Al2AsBi (R3m); PET-OMat-S (machine-learned potential); average volume per atom 28 Å³ per atom
Fe3GaO6 (R3), -0.5% biaxial strain in the (0001) plane; MACE-MPA-0 (machine-learned potential); average volume per atom 11 Å³ per atom
Ga5PAs4 (R3m); DFT (PBEsol); average volume per atom 22 Å³ per atom
Mg4CdHgAs4 (Pm); MACE-MPA-0 (machine-learned potential); average volume per atom 22 Å³ per atom
CaCO3 (calcium carbonate) (Pnma); r2SCAN meta-GGA; average volume per atom 12 Å³ per atom; vs expt.: volume = 11.35 Å³/atom (diffraction)
I2K2Li2O (I4/mmm); DFT (PBEsol); average volume per atom 29 Å³ per atom
Pt3Se2Te4 (C2/m), C2/m order with 44% unlike pairs; r2SCAN+D3(BJ); average volume per atom 23 Å³ per atom
GaMo4S4Se4 (Cm), -1.5% uniaxial strain along [001]; DFT (PBEsol); average volume per atom 18 Å³ per atom
In2SeS (Pm), -2.4% biaxial strain in the (001) plane; PBE+D3(BJ); average volume per atom 27 Å³ per atom
ZrGeSi2N4O2 (P1); DFT (PBE); average volume per atom 14 Å³ per atom
In4Se3 (tetraindium triselenide) (Pnnm), +3.6% biaxial strain in the (001) plane; PET-OMAD-S (machine-learned potential); average volume per atom 28 Å³ per atom
TaNbO5 (Pmm2), -2% uniaxial strain along [001]; PET-OMAD-S (machine-learned potential); average volume per atom 14 Å³ per atom